Calculated properties

sulvanite Cu$_3$VS$_4$ by r2SCANh → V/N 20 Å³ per atom [measured: volume 19.59 Å³/atom (diffraction)]